Simulation summary

With HSE06+D3, we obtain for ordered Zn2SeI1.5Br0.5 (Pmm2, orthorhombic) a computed smallest direct gap of 2.97 eV, a ρ of 5.14 g/cm3 and an E_hull (compound itself excluded from the hull) of 8 meV per atom.
With HSE06 hybrid DFT, we obtain for KNaO (P4/nmm, tetragonal) a computed smallest direct gap of 4.06 eV.
Calculations on demicheleite-(Br) (BiSBr) with HSE06 hybrid DFT yield a computed smallest direct gap of 2.78 eV. In the lab, BiSBr (Pnma) shows a smallest direct gap of 2.25 eV (nanostructure, optical absorption).
With HSE06 hybrid DFT, we obtain for TaRuP (F-43m, cubic) a computed smallest direct gap of 2.29 eV.
Calculations on ordered Ta0.5Nb0.5S3 (P-1, triclinic) with HSE06 hybrid DFT yield a computed smallest direct gap of 1.33 eV.
Calculations on CsRb2I6Br (Cm, monoclinic) with HSE06 hybrid DFT yield a computed smallest direct gap of 2.52 eV.
With HSE06 hybrid DFT, we obtain for BaCuSbSe3 (P21/m, monoclinic) a computed smallest direct gap of 1.30 eV and a ρ of 5.63 g/cm3.
With HSE06 hybrid DFT, we obtain for TlAg2RhF6 (R3, rhombohedral) a computed smallest direct gap of 3.50 eV.
Calculations on Na3(BF4)F2 (P21/m, monoclinic) with HSE06 hybrid DFT yield a computed smallest direct gap of 8.20 eV.
Calculations on Rb4(N3)3I (I4/mmm, tetragonal) with HSE06 hybrid DFT yield a computed smallest direct gap of 5.27 eV.
With HSE06 hybrid DFT, we obtain for Ge2MoSe2F4 (P-6m2, hexagonal) a computed smallest direct gap of 1.52 eV.
Calculations on Li2Si7O15 (Aem2, orthorhombic) with r2SCAN+rVV10 yield a computed smallest direct gap of 5.87 eV.
Calculations on Be2B2O3 (I41/amd) with HSE06 hybrid DFT yield a computed smallest direct gap of 0.58 eV.
With HSE06 hybrid DFT, we obtain for Cs2SrGeO4 (P21/m, monoclinic) a computed smallest direct gap of 5.00 eV.
With HSE06 hybrid DFT, we obtain for K2Mg2O3 (P21/c, monoclinic) a computed smallest direct gap of 4.70 eV.
Calculations on LiAuS (Fddd, orthorhombic) with HSE06 hybrid DFT yield a computed smallest direct gap of 2.12 eV.
With HSE06 hybrid DFT, we obtain for BiScO4 (I41md) a computed smallest direct gap of 1.36 eV.
Calculations on (NF3)(CF4) (R3m, rhombohedral) with rev-vdW-DF2 yield a computed smallest direct gap of 6.67 eV.
With HSE06 hybrid DFT, we obtain for La2Ti2O7 pyrochlore a computed smallest direct gap of 4.43 eV. Experimentally, La2Ti2O7 (P21) has an optical gap of 4.0 eV.
With HSE06 hybrid DFT, we obtain for Ba2SrI6 (Immm, orthorhombic) a computed smallest direct gap of 4.27 eV.
Calculations on γ-Sr2GeSe4 with HSE06 hybrid DFT yield a computed smallest direct gap of 2.75 eV. In experiments on it, the band gap is 2.0 eV (optical).
With HSE06 hybrid DFT, we obtain for KMgBr3 (Cmcm, orthorhombic) a computed smallest direct gap of 4.88 eV.
With HSE06 hybrid DFT, we obtain for BaPb2Cl6 (P31m, trigonal) a computed smallest direct gap of 4.08 eV.
With HSE06 hybrid DFT, we obtain for NaMgSb (F-43m, cubic) a computed smallest direct gap of 1.59 eV.